fischesserite Ag3AuSe2: calculated and measured properties

### Volume
| source | value | notes |
|---|---|---|
| HSE06 | 21.44 Å³/atom | calculated |
| r2SCAN | 21.06 Å³/atom | calculated |
| r2SCAN+rVV10 | 20.49 Å³/atom | calculated |
| lab | 20.52 Å³/atom | diffraction |
| lab | 20.62 Å³/atom | diffraction |

### Formation energy
| source | value | notes |
|---|---|---|
| r2SCAN+rVV10 | -0.129 eV/atom | calculated |
| PET-OMAD-S (machine-learned potential) | -0.053 eV/atom | calculated |
| PET-OMAD-S+D3(BJ) (machine-learned potential) | -0.009 eV/atom | calculated |
| PBEsol | -0.052 eV/atom | calculated |
| r2SCAN | -0.148 eV/atom | calculated |
| HSE06 | -0.175 eV/atom | calculated |
| lab | -77 kJ/mol, or -0.133 eV per atom | formation enthalpy, at 298 K, by galvanic cell measurements |
| lab | -77.17 kJ/mol, or -0.1333 eV/atom | formation enthalpy, powder, 298.15 K, EMF of solid-state galvanic cells |

### Band gap
| source | value | notes |
|---|---|---|
| HSE06 | 0.89 eV | calculated |
| r2SCAN+rVV10 | 0.45 eV | calculated |
| r2SCAN | 0.43 eV | calculated |
| lab | 0.9 eV | powder, diffuse reflectance |